1. Sc₅Si₃ [P6₃/mcm, hexagonal]: DFT (r2SCAN) formation energy -0.81 eV/atom; vs measured: formation enthalpy -719.1 kJ/mol, or -0.9316 eV/atom (solute-solvent drop calorimetry at 1473 K)
2. LuFe₄P₂ [P4₂/mnm, tetragonal]: DFT (PBEsol) formation energy -0.80 eV/atom
3. CaLaPt8B2 [P6/mmm]: DFT (r2SCAN) formation energy -0.85 eV/atom
4. VAs6O12 [R-3]: DFT (r2SCAN) formation energy -1.40 eV/atom